DFT results

According to r2SCAN meta-GGA, NaSc3(H2PO3)6(HPO3)2 in No. 2 has a formation energy of -1.97 eV/atom.
According to r²SCAN+rVV10, 1T-titanium diselenide has a formation energy of -1.30 eV/atom.
According to HSE06 hybrid DFT, In$_{2}$Ga$_{3}$P$_{3}$Te$_{3}$ in Cm has a formation energy of -0.37 eV/atom.
According to r2SCAN meta-GGA, Zr2N in Pmmn has a formation energy of -1.30 eV/atom.
At the r²SCAN+rVV10 level, AuAl$_{31}$Bi$_{16}$Sb$_{16}$ in C2 shows a formation energy of -0.08 eV/atom.
At the HSE06 hybrid DFT level, Bi$_{4}$ZnO$_{9}$ in P2/c shows a formation energy of -0.93 eV/atom.
Measurements on As2Se3 (P21/c) find a formation enthalpy of -85.9 kJ/mol (at 298 K, by fluorine combustion calorimetry). At the r²SCAN+rVV10 level, monoclinic arsenic selenide shows a formation energy of -0.14 eV/atom.
At the PBE0 level, Sr3LaMg8(PO4)8 in P3 shows a formation energy of -2.81 eV/atom.
According to r²SCAN+D4, ZrTiSe4 in P2/m has a formation energy of -1.42 eV/atom.
Measurements on V3B2 (P4/mbm) find a formation enthalpy of -303.76 kJ/mol (298 K). At the DFT-LDA level, V$_{3}$B$_{2}$ in P4/mbm shows a formation energy of -0.77 eV/atom.
According to r²SCAN0, Ba$_{3}$BiMg$_{8}$(PO$_{4}$)$_{8}$ in P-1 has a formation energy of -2.89 eV/atom.
At the r2SCAN meta-GGA level, Ba8In6O17 in C2/m shows a formation energy of -2.31 eV/atom.
According to r2SCAN meta-GGA, Zn$_{3}$N$_{4}$Te in Pmn2$_{1}$ has a formation energy of 0.13 eV/atom.
In experiments on NiSi (Pnma), the formation enthalpy is -20.6 kcal/mol (298 K). At the r2SCAN meta-GGA level, B20 nickel monosilicide shows a formation energy of -0.37 eV/atom.
According to r²SCAN+rVV10, ZrCu4Ag in F-43m has a formation energy of -0.16 eV/atom.
According to r2SCAN meta-GGA, HfZrN in Pmn2$_{1}$ has a formation energy of -1.38 eV/atom.
According to HSE06+D3, K$_{2}$NaBP$_{2}$ in C2/m has a formation energy of -0.46 eV/atom.
At the r²SCAN+rVV10 level, Sb4Se3S3 in Pmc21 shows a formation energy of -0.30 eV/atom.
At the r2SCAN meta-GGA level, Ba3Ta4O12 in P4/mmm shows a formation energy of -3.21 eV/atom.
At the r²SCAN+rVV10 level, Na$_{2}$ZrI$_{6}$ in R-3 shows a formation energy of -1.25 eV/atom.
According to HSE06 hybrid DFT, ScAsTe in Pnma has a formation energy of -1.11 eV/atom.
According to r2SCAN meta-GGA, La-123 in Pmmm has a formation energy of -2.03 eV/atom.
According to r2SCAN meta-GGA, Zr$_{3}$Al$_{3}$C in Fd-3m has a formation energy of -0.63 eV/atom.
At the r²SCAN+rVV10 level, Zr$_{2}$Sn in I4/mcm shows a formation energy of -0.53 eV/atom.